## Fe3S4 (triiron tetrasulfide) in P63/m, #176
DFT-PBEsol results
density of states within about 0.4 eV of the Fermi level: 0.895 states/eV per atom
spin polarisation near the Fermi level: -31.60 %
largest spin moment on one atom: 1.204 μB
measured: Fe3S4 (Fd-3m): ordered moment = 3 μB (for Fe, 10 K, neutron powder diffraction)

## PtPd5 in C2/m, #12, neutral N interstitial defect, periodic cell with 36 atoms
DFT-r2SCAN results
density of states within about 0.4 eV of the Fermi level: 1.429 states/eV per atom